| Compound | Space group | System | Theory | Debye temperature (elastic) [K] | experiment |
|---|---|---|---|---|---|
| GaAl₂N₂As | I4̄m2, No. 119 | - | PBEsol | 490.9 | - |
| TiHfCN | P3m1 | - | PBEsol | 591.8 | - |
| HgMg₂S₃ | P3m1, No. 156 | - | PBEsol | 238.9 | - |
| RbKTe | F4̄3m, No. 216 | - | rSCAN | 130.9 | - |
| cobalt monogermanide | Pm3̄m, No. 221 | - | r²SCAN | 300.9 | CoGe (P213): Debye temperature 403 K (calorimetric, T^3 term of the low-temperature heat capacity) |
| AlNbCO | P3m1, No. 156 | - | PBEsol | 508.9 | - |
| MoW2 | I4/mmm | on the lattice of NbW2 | PBEsol | 374.9 | - |
| scandium monoselenide | P6₃/mmc, No. 194 | - | PW91 | 377.8 | - |
| GaBP₂ | P3m1, No. 156 | - | LDA | 608.9 | - |
| ordered In₀.₅Ga₀.₅N | I4̄2d, No. 122 | - | PBEsol | 472.9 | - |
| CoCuAl₂ | Fm3̄m, No. 225 | - | PBEsol | 493.4 | - |
| wurtzite BP | P63mc | - | PET-OMAD-S (machine-learned potential) | 981.9 | BP (F-43m): Debye temperature 985 K |
| D022 TiAl3 | I4/mmm | at 6 GPa | PBEsol | 719.7 | TiAl3 (I4/mmm) at ambient pressure: Debye temperature 681 K (single crystal, 295 K, from elastic constants, ultrasonic velocities) |
| NiIr₃ | P4/mmm, No. 123 | - | r²SCAN | 436.4 | - |
| NbCoCuAl | P4mm, No. 99 | - | PBEsol | 471.2 | - |
| PtCuAl₂ | P4/mmm, No. 123 | - | PBEsol | 319.7 | - |
| HfMoCP | P3m1 | - | PBEsol | 496.3 | - |
| C49 TiSi2 | Cmcm | - | PET-OMAD-S (machine-learned potential) | 669.4 | TiSi2 (Fddd): Debye temperature 662 K (single crystal, calorimetric, T^3 term of the specific heat) |
| tetragonal PbTiO3 | P4mm | +1.6% biaxial strain in the (001) plane | PBEsol | 348.2 | unstrained PbTiO3 (P4mm): Debye temperature 337 K (polycrystal, calorimetric, specific heat) |
| L10 PtZn | P4/mmm, No. 123 | - | PBE | 283.5 | - |
| NbC | P-6m2 | on the lattice of NbN | PBEsol | 609.0 | unstrained NbC (NaCl type, Fm-3m): Debye temperature 637 K (298 K, diffraction, X-ray Debye-Waller factors) |
| CuCd | P4/mmm | - | PBEsol | 231.8 | - |
| defect chalcopyrite CdGa2S4 | I-4 | - | PBEsol | 279.2 | CdGa2S4 (phase not stated): Debye temperature 394 K (100 K, calorimetric, effective value from heat capacity at the stated temperature) |
| GeSi₅ | I4̄m2, No. 119 | - | PBEsol | 551.1 | - |